Computed values

Task: estimate the r²SCAN result for a tetragonal BiNb2Ta(001) slab (P4/nmm).
Answer: H2O adsorption energy ΔE_ads in the molecular state from r2SCAN -0.11 eV

Q: What does r²SCAN+rVV10 give for wurtzite GaAs?
A: The shear modulus is 47 GPa and the elastic modulus is 117 GPa.
In the lab, GaAs (F-43m) shows a shear modulus of 46.6 GPa and a Young's modulus of 117 GPa.